monoclinic C2H6Zn (space group P21/c, No. 14), under 2 GPa
functional: PET-OMat-S+D3(BJ) (machine-learned potential)
volume: 8.3 A^3/atom

TaW3S7Te (space group P3m1)
functional: HSE06+D3(BJ)
mean density of states in a window of roughly ±0.4 eV centred on E_F: 0.169 states/eV per atom

NbCrW (space group P-4m2)
functional: PET-OMat-S (machine-learned potential)
bulk modulus: 226 GPa

rutile stannic oxide, biaxial ε_∥ = -0.75%, (100) plane
functional: GLLB-SC
theoretical bandgap: 3.33 eV
lab value: unstrained SnO2 (P42/mnm): band gap 3.6 eV (300 K, optical)

trigonal ScGe2BiTe5 (space group P3m1, No. 156)
functional: evGW0@r²SCAN
theoretical minimum direct band gap: 0.976 eV

Fr3RbCu4 (space group Pmmm), +1% biaxial strain in the (001) plane
functional: r²SCAN+rVV10+SOC
strain energy: 0.542 meV atom⁻¹
mean in-plane normal stress in the tension-positive convention: 0.232 GPa

monoclinic Pt5Yb (space group Cm, No. 8), biaxial ε_∥ = +1%, (001) plane
functional: SevenNet-l3i5 (machine-learned potential)
volume: 17.8 A^3/atom

orthorhombic Mn4TiTaB2 (space group Amm2, No. 38), uniaxially strained by +2.4% along [100], zero transverse strain
functional: r²SCAN
remark: doubtful
magnetic moment per atom: 1.14 μ_B/atom

hexagonal Sb2Si3S9 (space group P63/m, No. 176), biaxial ε_∥ = -1%, (0001) plane
functional: r²SCAN+D3(BJ)
m_h* (harmonic average over directions): 2.991 m_e
strain energy: 0.999 meV atom⁻¹
mean in-plane normal stress in the tension-positive convention: -0.587 GPa

orthorhombic Pd2Fe5Mn (space group Pmmm, No. 47)
functional: PBEsol
mean density of states in a window of roughly ±0.2 eV centred on E_F: 0.823 states/eV per atom
spin polarisation near the Fermi level: -43.61 %
highest spin moment of any atom: 3.342 μB

monoclinic Mo4La2O15 (space group P21/c, No. 14), biaxial ε_∥ = +0.5%, (001) plane
functional: HSE06
theoretical bandgap: 4.73 eV

Mn2Co3Si (space group Cmmm), +3% biaxial strain in the (001) plane, other dimensions held
functional: PBEsol
magnetic moment per atom: 1.51 μ_B/atom

tetragonal Co4MoHf5 (space group P4/mmm, No. 123), +4.5% [100]/[001] shear strain
functional: r²SCAN
avg. NN distance r_NN: 2.717 Å
minimum first-shell distance around Hf: 2.692 Å
maximum first-shell bond length around hafnium: 3.371 Å

Na2TlCl5 (space group I4mm)
functional: LDA
effective mass of electrons: 0.37 m_e

GaB3N4 (space group Imm2), at 8 GPa
functional: r²SCAN+D3(BJ)
lattice parameter a: 2.622 Å
lattice constant b: 11.75 Å
length of lattice vector c: 4.712 Å
ρ_calc: 3.619 g/cm^3
avg. NN distance r_NN: 1.490 Å
minimum first-shell distance around B: 1.341 Å

orthorhombic WAs (space group Cmcm, No. 63), biaxial ε_∥ = -1.5%, (001) plane
functional: TM
mean density of states in a window of roughly ±0.4 eV centred on E_F: 0.573 states/eV per atom

fergusonite lutetium niobate (space group C2/c, No. 15), biaxial ε_∥ = +1.5%, (001) plane
functional: PBEsol
volume: 11.8 A^3/atom

TiRhCoIn (space group I-4m2)
functional: HSE06
remark: doubtful: it includes the strain energy of another functional's geometry
formation energy: -0.68 eV/atom

ScGe2SbTe5 (space group P3m1), -2% biaxial strain in the (0001) plane
functional: rev-vdW-DF2
volume: 28.5 A^3/atom

tetragonal Co4RuFeSc2C2 (space group I4/mmm, No. 139)
functional: PBEsol
mean density of states in a window of roughly ±0.2 eV centred on E_F: 0.478 states/eV per atom
spin polarisation near the Fermi level: -42.57 %
highest spin moment of any atom: 0.586 μB

tetragonal SnAl4SiS2 (space group I-4, No. 82)
functional: PET-OMat-S (machine-learned potential)
volume: 23.7 A^3/atom

LiB3S5 (space group P1)
functional: HSE06
theoretical minimum direct band gap: 3.592 eV
m_h* (harmonic average over directions): 1.482 m_e

rhombohedral CuPtCo3 (space group R3m, No. 160), under 7.5 GPa
functional: PBEsol
mean density of states in a window of roughly ±0.2 eV centred on E_F: 0.920 states/eV per atom
spin polarisation near the Fermi level: -65.43 %
highest spin moment of any atom: 1.713 μB

rhombohedral In2YRbBr6 (space group R3, No. 146)
functional: PBEsol
effective mass of electrons: 2.03 m_e